DFT results

Formula; Symmetry; System; observed; Method; Remark; Result
SiO2 (silicon(IV) oxide); C2221; -; volume = 15.08 Å³/atom (diffraction); BKS (force field); -; mean atomic volume 14.8 Å³ per atom
HfTiGe2Si2; C2; -1.6% uniaxial strain parallel to [001]; -; GGA-PBE; -; "density of states within about 0.2 eV of the Fermi energy 0.346 states/eV per atom; energy relative to the unstrained structure 3.710 meV atom⁻¹; uniaxial stress (+ tensile, − compressive) -4.445 GPa"
CdZnSe2; R3m; on the lattice of CdZnS2; unstrained CdZnSe2 (alloy, F-43m): band gap = 2.1 eV (experimental value quoted from Adachi's 2009 compilation); mBJ; -; calculated smallest valence-to-conduction band gap at the same k-point 2.301 eV
Sc3GaGe; Pm-3m; -; -; r²SCAN; -; E_form -0.25 eV per atom
Ruddlesden-Popper La2CoO4; I4/mmm; -; -; CHGNet 0.3.0 (machine-learned potential); -; "stiffness matrix element C44 22.59 GPa; Poisson's ratio νH in the Hill approximation 0.352; vL (polycrystal) 4.873 km s⁻¹; shear sound speed (polycrystalline) 2.328 km s⁻¹; Debye temperature derived from elastic moduli 318.8 K"
CaZn2CdO4; Pm; -; -; SevenNet-0 (machine-learned potential); -; E_form -1.70 eV per atom
HfTa2Fe; P4/mmm; -; -; DFT-LDA; -; mean atomic volume 16.1 Å³ per atom
Cs2Au2Zr2PN3; Fmm2; -; -; PET-OMAD-S (machine-learned potential); -; softest optical mode frequency at q = 0 (negative if unstable) -68.94 cm-1
Bi2InSbTe6; -; two-dimensional structure, under an in-plane biaxial strain of +1.5%; -; PBE+D3(BJ); -; calculated smallest valence-to-conduction band gap at the same k-point 0.870 eV
In2Sc3N5; R-3m; -; -; GGA-PBEsol; -; conduction-band effective mass 0.36 mₑ
orthorhombic indium(II) sulfide; -; -; -; PET-OMAD-S (machine-learned potential); -; "Voigt–Reuss–Hill shear modulus 20.23 GPa; VRH-averaged elastic modulus E 50.10 GPa; Poisson's ratio νH in the Hill approximation 0.238; vL (polycrystal) 3.337 km s⁻¹; shear sound speed (polycrystalline) 1.956 km s⁻¹; Debye temperature derived from elastic moduli 226.8 K"
InTe; Fm-3m; -; -; r²SCAN; without LO-TO splitting; highest Γ-point phonon frequency 81 cm-1